formula, symmetry, case, functional, remark, result, observed
trigonal ordered Nb₀.₂₅Ta₀.₇₅Co₂, P3m1, -, LDA, -, volume per atom 11.9 Å^3/atom, -
rhombohedral BVCSn, R3m, -, LDA, -, electronic density of states near the Fermi level (within about 0.2 eV) 0.570 states/eV per atom; avg. Fermi velocity vF 2.264 10⁵ m/s, -
rutile-type rhodium dioxide, -, uniaxially strained by +1.5% along [110], PET-OMat-S (machine-learned potential), -, E_strain 2.541 meV/atom; stress along the uniaxial loading direction (positive for tension) 5.051 GPa, -
rhombohedral Li₇VO₆, R3, -, PBEsol, -, lowest zone-center optical phonon frequency (negative if imaginary) 177.3 1/cm; mean clamped-ion dielectric constant 4.629; directionally averaged long-wavelength refractive index 2.151, -
RbLaMn4As4, C2/m, +6.75% shear strain between [010] and [001], PBE, -, net magnetic moment μ 0.00 μ_B/atom, -
tetragonal InSc₂AlN₄, P4̄m2, uniaxially strained by -0.75% along [100], PBE, -, c-axis lattice parameter 9.557 angstrom; density 4.304 g cm⁻³; mean NN distance 2.055 angstrom; minimum first-shell distance around Al 1.962 angstrom; maximum distance from Al to its first-shell neighbors 1.969 angstrom; mean transverse strain ε_trans 0.268 %, -
triclinic CaGe₂O₅, -, uniaxially strained by +3% along [010], r²SCAN, doubtful, hole effective mass mh* harmonically averaged over directions 2.933 mₑ, -
ZrHfN2, P4/mmm, -, PBE, -, "elastic modulus C13 112.9 GPa; elastic modulus C33 562.0 GPa; elastic modulus C44 117.4 GPa; direction-averaged Drude plasma frequency 8.896 eV; ħω_p,ab 8.911 eV; intraband plasma frequency ωp (E ∥ c) 8.866 eV", -
zinc-blende lead sulphide, -, -, PBEsol, -, volume per atom 34.9 Å^3/atom, "PbS (Fm-3m): volume 26.06 Å³/atom (250 K, diffraction)"
monoclinic Fe₆Co, C2/m, "biaxial ε∥ = +0.8%, (001) plane", PBE, -, electronic density of states near the Fermi level (within about 0.2 eV) 0.725 states/eV per atom; spin polarisation of the electronic states near the Fermi level 19.83 %; maximum local spin moment 2.490 Bohr magnetons; E_strain 1.307 meV/atom; average in-plane stress (tensile positive) 2.736 GPa, -
orthorhombic HfGeSi₂O₈, Pmmm, uniaxially strained by +1.2% along [100], PBE, -, volume per atom 9.8 Å^3/atom, -
hexagonal Ba₃P, P6₃/mcm, at 4 GPa, LDA, -, electronic density of states near the Fermi level (within about 0.2 eV) 0.814 states/eV per atom, -